First-principles data

crystal  symmetry  case  functional  cell volume per atom [A^3/atom]  measured
RuSi14H12  P3  no spin  r2SCAN  15  -
tetragonal Al$_{7}$Li$_{2}$O$_{2}$N$_{6}$F  I$\bar{4}$m2  -  r2SCAN  10  -
Na2Zn2Al7P9  R3m  -  r2SCAN+rVV10  20  -
NaTa12Nb4W5TeSe  P4/nmm  -  r2SCAN  18  -
cubic ScSr$_{2}$AsO$_{6}$  Fm$\bar{3}$m  -  r2SCAN  12  -
trigonal Al$_{2}$BeC$_{2}$  P$\bar{3}$m1  -  r2SCAN  10  -
orthorhombic InLi$_{5}$Te$_{3}$  Pnma  -  r2SCAN+rVV10  23  -
tetragonal silicon(IV) sulfide  -  -  r2SCAN+rVV10  22  volume = 21.34 Å³/atom (diffraction)
monoclinic Rh$_{3}$OsW$_{2}$  P2/c  -  r2SCAN  14  -
hexagonal Na$_{6}$SeS$_{5}$  P$\bar{6}$2m  -  r2SCAN+rVV10  22  -
Al7AgEr8O24  P-1  -  r2SCAN0  10  -
Cs3SbO4  Pnma  -  r2SCAN+rVV10  25  -
tetragonal AlMnSi  P4/nmm  -  r2SCAN  14  -
tetragonal NbTi$_{2}$N$_{3}$  P4/nmm  -  r2SCAN  10  -
BeSiN2  Pna21  -  HSE06  8  -
Ca6MgCu22  Fm-3m  -  r2SCAN  16  -
orthorhombic MnAs$_{2}$  Pnnm  -  r2SCAN  18  -
orthorhombic silver(I) tellurate  Pbcn  -  r2SCAN  14  -
tetragonal Cd$_{2}$AuRh  P4/mmm  -  r2SCAN  17  -
hexagonal caesium platinide  P6$_{3}$/mmc  -  HSE06+D3  42  -
Mg8Ga11Sn8As27  I-4  -  r2SCAN  26  -
Mn2FeGa2Al  Cmmm  -  r2SCAN  14  -
cubic Pd$_{6}$K$_{2}$Si  Fm$\bar{3}$m  -  r2SCAN  18  -
monoclinic MoW$_{2}$Ta  C2/m  -  r2SCAN  16  -